Calculated properties

When Al2BeC2 (space group P-3m1) is calculated with HSE06 with spin-orbit coupling, the calculated band gap is 1.91 eV.

We ran HSE06 hybrid DFT on Bi2O12P3Rb3 (space group C2/c) and found that its calculated band gap is 5.25 eV.

When CaO5RbRe (space group Cmcm) is calculated with HSE06 hybrid DFT, the calculated band gap is 3.33 eV.

When CaGa2O6Si (space group P21/c) is calculated with HSE06 hybrid DFT, the calculated band gap is 5.35 eV.

When As2O5 (space group Pnma) is calculated with r²SCAN+rVV10, the calculated band gap is 1.74 eV.

We ran HSEsol on ordered Hg0.5Cd0.25Zn0.25S (space group P2) and found that its calculated band gap is 1.06 eV.

We ran HSE06 hybrid DFT on IrLa7O12 (space group R-3) and found that its calculated band gap is 4.18 eV.

When LiNaO7Sn3 (space group P-1) is calculated with r²SCAN+rVV10, the calculated band gap is 2.85 eV.

We ran HSE06 hybrid DFT on BiO12Tb7 (space group Pcca) (remark: 4f levels left out) and found that its calculated band gap is 3.69 eV.

We ran HSE06 hybrid DFT on TlAuS2 (space group P4212) and found that its calculated band gap is 0.78 eV.

Experiment gives Si (phase not stated) a band gap of 1.12 eV (indirect, intrinsic). When 4H-Si is calculated with r2SCAN meta-GGA, the calculated band gap is 0.76 eV.

We ran r²SCANh on Ga2Ge2O7 (space group P21/c) and found that its calculated band gap is 3.99 eV.

When BeHgTe2 (space group Pna21) is calculated with r²SCAN+rVV10, the calculated band gap is 1.45 eV.

When Mn2FeRh3PdIn (space group Pmn21) is calculated with r2SCAN meta-GGA, the calculated band gap is 0.00 eV.

We ran r2SCAN meta-GGA on BiO6Si2Tl (space group P-1) and found that its calculated band gap is 3.65 eV.

We ran HSE06 hybrid DFT on HgCdIn6Ge6Sb2O28 (space group R-3m) and found that its calculated band gap is 2.25 eV.

When Cd11GdNO7S4 (space group P1) is calculated with r2SCAN meta-GGA, the calculated band gap is 0.42 eV.

When Sc16Pt7Ge8 (space group Pm) is calculated with r2SCAN meta-GGA, the calculated band gap is 0.00 eV.

In experiments on RuTe2 (Pa-3), the band gap is 0.39 eV (single crystal, optical absorption). We ran GW (G₀W₀@HSE06) on RuTe2 (space group Pa-3) (start: HSE06) and found that its calculated band gap is 0.54 eV.

When BeCa2N2 (space group I4/mmm) is calculated with HSE06 hybrid DFT, the calculated band gap is 2.00 eV.

We ran HSE06 hybrid DFT on CdCl2O8 (space group Pa-3) and found that its calculated band gap is 5.28 eV.

Experimentally, HgS (P3121) has a band gap of 2.0 eV (hexagonal, 300 K). When cinnabar (HgS) (space group P3121) is calculated with G0W0 with spin-orbit coupling, the calculated band gap is 2.34 eV.

We ran HSE06 hybrid DFT on HfMgN3Sc (space group C2/m) and found that its calculated band gap is 1.64 eV.

When Br3F5Pt2 (space group P-1) is calculated with HSE06 hybrid DFT, the calculated band gap is 2.35 eV.

We ran r2SCAN meta-GGA on Br6Cs2NaY (space group P21/c) and found that its calculated band gap is 4.76 eV.

In the lab, HfO2 (P21/c) shows a band gap of 6.0 eV (monoclinic, approximate). When monoclinic HfO2 (space group P21/c) is calculated with HSE06 hybrid DFT, the calculated band gap is 5.69 eV.

When CaCdP2S6 (space group C2) is calculated with DD-r²SCANH with spin-orbit coupling, the calculated band gap is 4.28 eV.

We ran HSE06 hybrid DFT on O12Ra4Sr3 (space group C2/c) and found that its calculated band gap is 3.70 eV.

When GeMg2MnO6 (space group R-3) is calculated with r²SCAN+U, the calculated band gap is 2.81 eV.

We ran r2SCAN meta-GGA on Hf4O5 (space group I4/m) and found that its calculated band gap is 0.00 eV.

We ran HSE06 hybrid DFT on InN4SbZn2 (space group I-4) and found that its calculated band gap is 1.22 eV.

When BrClCs2F4Te (space group P-1) is calculated with DD-r²SCANH with spin-orbit coupling, the calculated band gap is 6.62 eV.